Calculated properties

When LiSr<sub>2</sub>TcH<sub>6</sub> [Fm-3m, No. 225] is calculated with HSE06, the computed bandgap is 3.0 eV.

When anhydrous beryllium sulfate [I-4, No. 82] is calculated with r2SCAN+rVV10, the computed bandgap is 7.9 eV.

When CsBiNb2O7 [Pmc21] is calculated with HSE06, the computed bandgap is 4.0 eV.

When SrSn2Se4 [Ama2] is calculated with HSE06, the computed bandgap is 1.4 eV.

When Ba<sub>2</sub>CdSi<sub>2</sub>O<sub>7</sub> [P-42<sub>1</sub>m, No. 113] is calculated with r2SCAN, the computed bandgap is 3.9 eV.

We ran r2SCAN+rVV10 on LuAgCd<sub>3</sub>Te<sub>5</sub> [P3m1, No. 156] and found that its computed bandgap is 1.2 eV.

When K<sub>2</sub>Sn<sub>3</sub>S<sub>6</sub> [C2/m, No. 12] is calculated with HSE06, the computed bandgap is 1.3 eV.

When Cs<sub>2</sub>PdP<sub>2</sub> [Cmcm, No. 63] is calculated with DD-r2SCANH with spin-orbit coupling, the computed bandgap is 1.8 eV.

We ran HSE06 on LiZnVS4 [I-4] and found that its computed bandgap is 1.7 eV.

We ran HSE06 on BaH(BH<sub>4</sub>) [P6<sub>3</sub>mc, No. 186] and found that its computed bandgap is 4.0 eV.

When Mg<sub>2</sub>Ga<sub>2</sub>O<sub>5</sub> [P2<sub>1</sub>, No. 4] is calculated with DD-r2SCANH with spin-orbit coupling, the computed bandgap is 6.6 eV.

When Rb2MgGeBr6 [Pc] is calculated with r2SCAN+rVV10, the computed bandgap is 2.3 eV.

When RbAg3Se2 [C2/m] is calculated with HSE06, the computed bandgap is 0.8 eV.

We ran HSE06 on Li<sub>6</sub>Mg<sub>3</sub>N<sub>4</sub> [P3m1, No. 156] and found that its computed bandgap is 2.1 eV.

When Cu2GaAlS4 [I-4] is calculated with HSE06, the computed bandgap is 2.6 eV.

When RuSb<sub>2</sub>Te [P2<sub>1</sub>/c, No. 14] is calculated with r2SCAN, the computed bandgap is 0.3 eV. When RuSb2Te (skutterudite, Im-3) is measured, the band gap is 1.2 eV.

We ran G0W0 with spin-orbit coupling on Ca2SbCl [R-3m] and found that its computed bandgap is 1.7 eV.

We ran HSE06 on SrCu<sub>2</sub>As<sub>4</sub> [I4/mmm, No. 139] and found that its computed bandgap is 0.0 eV.

We ran HSE06 on beta-cadmium monouranate and found that its computed bandgap is 3.9 eV.

When GaBH<sub>4</sub> [R3m, No. 160] is calculated with HSE06, the computed bandgap is 3.5 eV.

When GaAlF<sub>4</sub> [P2<sub>1</sub>/m, No. 11] is calculated with HSE06, the computed bandgap is 4.3 eV.

We ran DD-r2SCANH with spin-orbit coupling on NaIrS<sub>2</sub> [Fd-3m, No. 227] and found that its computed bandgap is 2.3 eV.

When LiMnSb [F-43m, No. 216] is calculated with HSE06, the computed bandgap is 1.5 eV.

We ran HSE06 on spinel magnesium scandium sulfide and found that its computed bandgap is 2.6 eV. In experiments on it, the band gap is 3.0 eV (powder, 300 K, optical).

We ran HSE06 on LiNbWO6 [P-421m] and found that its computed bandgap is 3.9 eV.

When RbKCeTeO<sub>6</sub> [F-43m, No. 216] is calculated with HSE06, the computed bandgap is 3.3 eV.

We ran DD-r2SCANH with spin-orbit coupling on Cs4MgBr6 [P4/mnc] and found that its computed bandgap is 6.9 eV.

When Ba<sub>2</sub>MgGe<sub>2</sub> [P4/mbm, No. 127] is calculated with r2SCAN+rVV10, the computed bandgap is 0.0 eV.

We ran r2SCAN on RbPt2Be2 [I4/mmm] and found that its computed bandgap is 0.0 eV.

We ran HSE06 on AlCr<sub>3</sub>N<sub>4</sub> [Pm-3m, No. 221] and found that its computed bandgap is 2.0 eV.

We ran HSE06 on PbZrS3 [Pnma] and found that its computed bandgap is 1.5 eV.

We ran HSE06 on Tc6Sn2Sb3As9 [C2] and found that its computed bandgap is 1.1 eV.